DFT results

compound	symmetry	functional	remark	result	experimental value
Cs3FeF5	C2/m	r2SCAN+U	-	largest atomic magnetic moment 3.44 Bohr magnetons; volume magnetization μ0M 0.00 T; energy of the lowest non-ferromagnetic order relative to the ferromagnetic state -5 meV per magnetic atom	-
GdN	P63/mmc	r2SCAN	-	largest atomic magnetic moment 6.92 Bohr magnetons; volume magnetization μ0M 2.63 T; absolute value of the spin polarization at EF 100 %; energy of the lowest non-ferromagnetic order relative to the ferromagnetic state 5 meV per magnetic atom	GdN (Fm-3m): ordered moment 7 μB (film, 79.4 nm, for Gd, SQUID saturation magnetisation); GdN (phase not stated): saturation magnetisation 2.3 T (film, 4.2 K)
LiSrMgN2	P3m1	r2SCAN+rVV10	-	largest atomic magnetic moment 0.61 Bohr magnetons; volume magnetization μ0M 0.17 T; absolute value of the spin polarization at EF 100 %; energy of the lowest non-ferromagnetic order relative to the ferromagnetic state 27 meV per magnetic atom	-
LiEuCdIn	F-43m	r2SCAN	-	largest atomic magnetic moment 6.88 Bohr magnetons; volume magnetization μ0M 0.00 T; absolute value of the spin polarization at EF 0.0 %; energy of the lowest non-ferromagnetic order relative to the ferromagnetic state -8 meV per magnetic atom	-
Li5Mn3P4	P-4m2	r2SCAN	the magnetic order is undecided	largest atomic magnetic moment 3.83 Bohr magnetons; volume magnetization μ0M 0.24 T; absolute value of the spin polarization at EF 60 %; energy of the lowest non-ferromagnetic order relative to the ferromagnetic state -329 meV per magnetic atom	-
Fe2IrSi	P4/nmm	r2SCAN	-	largest atomic magnetic moment 2.94 Bohr magnetons; volume magnetization μ0M 1.24 T; absolute value of the spin polarization at EF 20 %; energy of the lowest non-ferromagnetic order relative to the ferromagnetic state 57.1 meV per magnetic atom	-
CsMnF4	P4/mmm	r2SCAN+U	-	largest atomic magnetic moment 3.26 Bohr magnetons; volume magnetization μ0M 0.00 T; energy of the lowest non-ferromagnetic order relative to the ferromagnetic state -6 meV per magnetic atom	CsMnF4 (phase not stated): ordered moment 4.04 μB (for Mn, 2.2 K, neutron powder diffraction)
PbFeVO5	C2/c	r2SCAN+U	-	largest atomic magnetic moment 3.88 Bohr magnetons; volume magnetization μ0M 0.00 T; energy of the lowest non-ferromagnetic order relative to the ferromagnetic state -123.7 meV per magnetic atom	-